Formula & Space group & Theory & Average volume per atom [A^3/atom] & experiment \\
\hline
C₄H₈Br₂CuN₂O₄ & C2/c & r2SCAN+rVV10 & 11.0 & volume 11.31 Å³/atom (150 K, diffraction) \\